* Pd5GaSe (P4/mmm): DFT-PBEsol formation enthalpy -0.4 eV/atom
* NiRh2Zn3 (P4/mmm, tetragonal), on the lattice of NiAu2Zn3: DFT-r2SCAN bulk resistivity at room temperature 10 μΩ·cm
* TiSb2Rh9 (P-3m1, trigonal), on the lattice of TiV2Rh9: PET-OMAD-S (machine-learned potential) lowest zone-centre optic mode frequency (negative when imaginary) 96.52 cm⁻¹
* B2PSb (R3m): DFT-r2SCAN calculated bandgap 0.4 eV
* Mg2ZrTi (P4mm): DFT-PBEsol average DOS within approximately ±0.2 eV of the Fermi level 0.649 states/eV per atom, ⟨vF⟩ 3.432 10⁵ m/s, polarization-averaged intraband plasma energy 3.740 eV, ħω_p,ab 4.102 eV, unscreened plasma frequency along c 2.883 eV, ⟨ρλ⟩ (orientational average) 16.93 10⁻¹⁶ Ω m²
* zinc germanate (Imma, orthorhombic): DFT-r2SCAN average volume per atom 11 Å³ per atom [experiment: Zn2GeO4 (R-3): volume 13.41 Å³/atom (diffraction)]
* InPO4 (F-43m): vdW-DF2 Poisson's ratio νH in the Hill approximation 0.477, vL (polycrystal) 5.931 km s⁻¹, transverse wave speed cT in a polycrystalline solid 1.251 km s⁻¹, Debye temperature (elastic) 147.3 K
* CaMnSi2O6 (R-3, rhombohedral), -2% uniaxial strain along [11-20]: rigid-ion Morse (force field) lowest zone-centre optic mode frequency (negative when imaginary) 92.35 cm⁻¹
* As2SSe2 (R-3m, rhombohedral), +3% biaxial strain in the (0001) plane: HSE06+D3(BJ) calculated direct band gap 0.438 eV, strain-induced change in total energy 16.75 meV atom⁻¹, mean in-plane stress σ∥ (positive = tensile) 4.207 GPa
* YGaSe2 (Pm): mBEEF (remark: doubtful) effective mass of electrons 0.12 m0
* CdMg3S2Te2 (Pm, monoclinic): DFT-PBEsol lowest zone-centre optic mode frequency (negative when imaginary) 37.77 cm⁻¹
* NbMo3 (Immm, orthorhombic), at 8 GPa: BLYP lowest zone-centre optic mode frequency (negative when imaginary) 159.7 cm⁻¹